Compound; Space group; Case; Theory; Atomic volume [Å3/atom]; expt.
RuGe2; C2/m; -; HSE; 15; -
RbIBr2; R-3m; -; r²SCAN; 38; -
V3Cu; Cmmm; under 5 GPa; r²SCAN; 12; -
Ta5Pd2; I4/mmm; +0.8% biaxial strain in the (001) plane; r²SCAN; 17; -
TaP; Pnma; -; r²SCAN; 16; -
KNaSe; F-43m; -; DFT-LDA; 30; KNaSe (Pnma): volume = 28.00 Å³/atom (diffraction)
WO2; Fm-3m; -1% biaxial strain in the (001) plane; DFT-LDA; 10; unstrained WO2 (P21/c): volume = 11.09 Å³/atom (diffraction)
ordered Si0.5Ge0.5; P3m1; under 1.5 GPa; GFN1-xTB (tight binding); 23; -